DFT results

We ran DFT (r2SCAN) on MnCo4Al5 (P4/mmm) and found that its enthalpy of formation is -0.5 eV per atom.

When Ra2Ba2O(O2)3 (P4/nmm) is calculated with hybrid DFT (HSE06), the enthalpy of formation is -1.9 eV per atom.

We ran DFT (r2SCAN) on Pd$_{8}$Sc$_{2}$Si$_{3}$As$_{2}$ (Cmce) and found that its enthalpy of formation is -0.8 eV per atom.

When ScIn2GaO6 (Pna21) is calculated with DFT (r2SCAN), the enthalpy of formation is -2.4 eV per atom.

Experimentally, MnSe (α, Fm-3m) has a formation enthalpy of -177.9 kJ/mol (298 K). When zincblende manganese selenide is calculated with r2SCAN+rVV10, the enthalpy of formation is -0.9 eV per atom.

When Hf$_{3}$Lu$_{8}$Se$_{18}$ (C2) is calculated with r2SCAN+rVV10, the enthalpy of formation is -1.9 eV per atom.

We ran DFT (r2SCAN) on ordered Cu$_{2}$Te$_{2.5}$S$_{0.5}$ (Pmmn) and found that its enthalpy of formation is 0.0 eV per atom.

When BaIrAs2 (Cmcm) is calculated with DFT (r2SCAN), the enthalpy of formation is -0.8 eV per atom.

We ran DFT (r2SCAN) on Nb7C6 (R-3) and found that its enthalpy of formation is -0.7 eV per atom.

In experiments on Li2MoO4 (R-3), the formation enthalpy is -1520 kJ/mol, or -2.251 eV/atom (298.15 K, National Bureau of Standards evaluation of thermochemical measurements). We ran r2SCAN+U+rVV10 on lithium molybdate (Li$_{2}$MoO$_{4}$) (Fd$\bar{3}$m) and found that its enthalpy of formation is -2.2 eV per atom.

When Ti$_{7}$AcBaRb$_{31}$O$_{32}$ (P1) is calculated with r2SCANh, the enthalpy of formation is -2.2 eV per atom.

We ran r2SCAN+U on Ga$_{2}$InFe$_{2}$LiO$_{8}$ (P2/m) and found that its enthalpy of formation is -1.9 eV per atom.